## rhombohedral lead niobate (space group R3m, No. 160)
r²SCANh results
average volume per atom: 13.7 Å3/atom
expt.: volume = 13.62 Å³/atom (diffraction)

## BiMoO4 (space group Pnna, No. 52)
vdW-DF3-opt2 results
D_calc: 7.58 g/cm³
energy relative to the most stable decomposition products: 65 meV atom⁻¹
DOS(E_F): 0.32 per eV per atom

## ZnAlPS (space group Pmm2, No. 25)
r²SCAN+rVV10, Reuss's bound at 300 K results
Reuss bulk modulus at room temperature from dispersion-corrected r2SCAN: 80.2 GPa

## BaGa2As2O7 (space group R32), (0001) surface
DFT (r2SCAN) results
surface energy γ: 0.66 J m⁻²